First-principles data

RuCo2Ni3Al6 [P2/m], (100) face, d_slab = 12.1 Å by PBEsol → average nearest-neighbor distance ⟨dNN⟩ 2.447 Å, slab thickness between the outermost nuclei 10.34 Å, smallest interatomic separation 2.397 Å
Hf2Co2Pt2ZnAl [P-4m2] by PBEsol+DMFT → largest persistent d-electron local moment in the paramagnet 0.904 μ_B, max. instantaneous d moment 1.557 μ_B
4H-tin(IV) sulfide, point defect Mn_Sn, 1 out of 18 by r²SCAN → cell spin magnetic moment 3 μ_B, largest atomic spin magnetic moment 3.219 μ_B
lanthanum yttriate [P6/mmm], (10-11) face, d_slab = 8.1 Å by HSE12 → theoretical E_gap 4.12 eV
Sr2Ni3 [P-3m1], (10-10) face, d_slab = 7.0 Å by HSE03 (remark: doubtful: it includes the strain energy of another functional's geometry) → specific surface energy 0.72 J/m^2
Rb2AcOsO6 [Fm-3m], (110) face, d_slab = 9.2 Å by HSE06 → vacuum work function 3.52 eV
TlAsTe2 [R-3m] by SOGGA → volume 28.8 Å3/atom
ordered Mg0.5Hg0.5Se [Pmn2_1] by GLLB-SC → theoretical E_gap 1.37 eV
Ag2HgGeSeTe3 [Cm] by PET-MAD-S 1.6 (machine-learned potential) → bulk modulus K 43 GPa
Cd4HgTe5 [Cm] by PBEsol → mh* (harmonic average over directions) 0.082 m_e, Voigt–Reuss–Hill shear modulus 14.16 GPa, E_Hill 38.15 GPa, ν_VRH 0.347, isotropic aggregate VP 3.108 km/s
Sc3BiTe2 [Immm], (001) face, d_slab = 18.6 Å by r²SCAN → average nearest-neighbor distance ⟨dNN⟩ 2.925 Å, slab thickness between the outermost nuclei 17.10 Å, smallest interatomic separation 2.824 Å
RhCoAl2 [Fm-3m], point defect Vac_Rh (q = 0), supercell of 32 atoms by r²SCAN+rVV10 → density of states within about 0.4 eV of the Fermi energy 0.298 states/eV per atom
Hf3ZrBi2As2 [P3m1], (11-20) face, d_slab = 3.9 Å by PBEsol → specific surface energy 1.08 J/m^2
Hf2Co2Zn, thin (010)-oriented layer, thickness t ≈ 10 Å (ordered-cell indices), Cu substitution at the outermost Co sites by rev-vdW-DF2 → vacuum work function 4.49 eV
ZrTaAlC [P6_3mc], (10-10) face, d_slab = 10.9 Å by PBEsol → vacuum work function 3.97 eV
Ti6C2O [P4_2/mnm] by LDA → density of states within about 0.4 eV of the Fermi energy 0.596 states/eV per atom
ordered InAs0.375Sb0.625 [R3m], point defect Vac_In (q = 0) (site 6 of 8), 48-atom simulation cell, with respect to the elemental phases by LDA (remark: doubtful: it includes the strain energy of another functional's geometry) → formation energy 2.53 eV
Ta3NbNi16Al4 [P-43m] by BEEF-vdW → density of states within about 0.4 eV of the Fermi energy 0.846 states/eV per atom
Ta2WMoSe8 [P3m1] by HISS → density of states within about 0.4 eV of the Fermi energy 0.281 states/eV per atom
ZnV2O4 [I41/amd] by r²SCAN (remark: not the ground state) → density of states within about 0.4 eV of the Fermi energy 0.510 states/eV per atom, spin polarization near the Fermi level 99.72 %, largest atomic spin magnetic moment 1.641 μ_B; vs experiment: ordered moment = 0.65 μB (for V, 1.8 K, neutron powder diffraction)
Fe7Pt [Im-3m], neutral Fe vacancy (next to 6 Fe and 2 Pt), 32-atom cell, Pt-rich by r²SCAN+rVV10 (remark: doubtful: it includes the strain energy of another functional's geometry) → formation energy 2.03 eV
Ba2MgSO6 [Fm-3m], (110) face, d_slab = 11.0 Å by HSE06@PBE → E_vac − E_VBM 6.22 eV
YScAgCu [F-43m], (110) surface, 4.8 Å film by HSE12 → vacuum work function 3.35 eV
HfZr3O [R-3m], S substituting for O, 1 in 7 by r²SCAN → lattice parameter a 6.478 Å, c-axis length 7.933 Å, doped-site bond distance d_avg, averaged over the 6 nearest neighbours 2.460 Å, relative variation of the volume per atom 2.987 %